First-principles data

Formula, Space group, Case, Theory, Remark, Result, measured
Hf2TiO6, P-3m1, on the lattice of Hf2ZrO6, GW (G₀W₀@PBE), -, theoretical band gap 3.1 eV, -
La₄CuGaO₈, C2/m, -, GGA-PBEsol, -, density 7.044 g/cm³; mean distance to the nearest neighbour 2.123 Å; lattice constant a 12.49 Å; lattice constant b 5.385 Å; lattice constant c 5.724 Å; β of the conventional cell 90.66 °, -
InTe₂, P-3m1, ε_biax = +2% in the (001) plane, PW91, -, theoretical band gap 0.0 eV, -
ZnCd₂F₂Br₄, Pmmm, -, r²SCAN, doubtful, hole mass (harmonic mean over directions) 1.280 m_e, -
ZrVN₂, P-3m1, ε_biax = -4.5% in the (0001) plane, RPBE, -, "density of states within about 0.2 eV of the Fermi level 0.661 states/eV per atom; mean Fermi velocity 3.283 10⁵ m/s; energy relative to the unstrained cell 51.97 meV/atom; mean in-plane stress, positive in tension -14.47 GPa", -
ordered Ba₀.₅Ca₀.₅Hf₀.₅Zr₀.₅O₃, Pmmm, -, MACE-MPA-0 (machine-learned potential), -, volume 15 Å³/atom, -
Cd2SeSO8, Amm2, -0.8% biaxial strain in the (001) plane, PBE+D3(BJ), -, "hole mass (harmonic mean over directions) 1.666 m_e; energy relative to the unstrained cell 0.790 meV/atom; mean in-plane stress, positive in tension -1.104 GPa", -
β-In2Se3, R-3m, -, r²SCAN+D3(BJ), -, density 6.089 g/cm³; mean distance to the nearest neighbour 2.704 Å; lattice constant a 3.960 Å; lattice constant c 28.10 Å; mean distance from the Se site to its first shell of neighbours 2.794 Å, "a = 4.033 Å (tetradymite type, high-temperature phase); In2Se3 (P63/mmc): density = 5.67 g/cm³"
ordered AlP₀.₂₅As₀.₅Sb₀.₂₅, Cm, -, GGA-PBEsol, -, bulk modulus 69 GPa, -
Ga3AlB2N6, Cm, at 10 GPa, MACE-MPA-0 (machine-learned potential), -, volume 9 Å³/atom, -
trigonal barium disilicide, P-3m1, 4 GPa, GGA-PBEsol, -, lattice constant a 3.989 Å; lattice constant c 5.038 Å; density 4.629 g/cm³; mean distance to the nearest neighbour 2.649 Å; shortest distance from Ba to its first shell of neighbours 3.226 Å; longest distance from Ba to its first shell of neighbours 3.226 Å, "BaSi2 (P-3m1) at ambient pressure: a = 4.061, c = 5.293 Å (polycrystal, powder XRD); BaSi2 (high-pressure form, EuGe2 type, P-3m1): density = 4.26 g/cm³"
MnCl₂ (manganese chloride), -, 2D sheet, HSE, not the ground state, ionization energy 7.6 eV, -
Pb₂LaTaO₆, Pmm2, -, rev-vdW-DF2, -, theoretical band gap 1.8 eV, -
ordered WGe₀.₂Si₁.₈, Fmm2, -, PET-MAD-S 1.6 (machine-learned potential), -, volume 14 Å³/atom, -
InGa3Se3S, P3m1, -2% biaxial strain in the (0001) plane, PBE+D3(BJ), -, lowest optical phonon at the zone centre (negative if imaginary) 18.91 cm⁻¹, -
Sr₂CrVO₆, Fm-3m, -, PBE+U, -, lattice constant a 7.802 Å, -
InSe (indium monoselenide), I4/mcm, -1% strain applied along the [001] axis, r²SCAN, -, volume 28 Å³/atom, -
Hf₂AuCuSi₄, P-4m2, ε_biax = -0.8% in the (110) plane, PET-MAD-S 1.6 (machine-learned potential), -, volume 16 Å³/atom, -
cubic boron arsenide, F-43m, -, rev-vdW-DF2, -, shear modulus (Hill average) 122.8 GPa; Young's modulus (Hill average) 282.2 GPa, "shear modulus = 128 GPa (zincblende, single crystal, averaged), Young's modulus = 388 GPa (cubic, single crystal)"
ScGaO₃, R3c, -, GGA-PBE, doubtful, hole mass (harmonic mean over directions) 2.012 m_e, -
V₄CP₂, P-62m, -, GGA-PBE, -, lattice constant a 9.562 Å; lattice constant c 3.166 Å; density 5.519 g/cm³; mean distance to the nearest neighbour 2.137 Å, "a = 9.567, c = 3.166 Å (X-ray diffraction)"
Sr4Bi3, I-43d, +2.4% shear strain between [110] and [001], GGA-PBE, -, energy relative to the unstrained cell 0.615 meV/atom; shear stress 0.239 GPa, -
ordered Sr₀.₅Ba₀.₅HfO₃, P4/mmm, -, GGA-PBEsol, -, density 8.044 g/cm³; mean distance to the nearest neighbour 2.223 Å; lattice constant a 4.121 Å; lattice constant c 8.241 Å; mean distance from the Hf site to its 6 nearest neighbours 2.060 Å, -
HfGe, Fm-3m, -, GGA-PBE, -, volume 20 Å³/atom, -
CdSbSnBr, Pmmn, +1.5% strain applied along the [010] axis, GGA-PBE, -, density of states within about 0.2 eV of the Fermi level 0.267 states/eV per atom, -
ZrCuHg₂, F-43m, -, r²SCAN, -, volume 19 Å³/atom, volume = 21.07 Å³/atom (diffraction)
ZnSiO₃ (zinc metasilicate), C2/m, +1% strain applied along the [010] axis, rigid-ion Morse (force field), doubtful: it relaxed to a cell whose proportions differ from the given one's by over 8%, "energy relative to the unstrained cell 0.693 meV/atom; uniaxial stress, positive in tension 1.890 GPa", -
BaCaMg4P4, P2/m, +3% biaxial strain in the (100) plane, MACE-MPA-0 (machine-learned potential), -, "energy relative to the unstrained cell 15.65 meV/atom; mean in-plane stress, positive in tension 3.398 GPa", -
Mn₂Pt₂GaBi, R3m, NSP calculation, SCAN, -, density of states within about 0.4 eV of the Fermi level 1.633 states/eV per atom, -
Hg₂ZnTe₃, P3m1, -, MACE-MPA-0 (machine-learned potential), -, volume 35 Å³/atom, -
Hf₂ZrO₆, P-3m1, 15 GPa, PET-OMAD-S (machine-learned potential), -, volume 10 Å³/atom, -
ScTi₆W, P-6m2, -, PET-OMAD-S (machine-learned potential), -, formation energy 0.1 eV/atom, -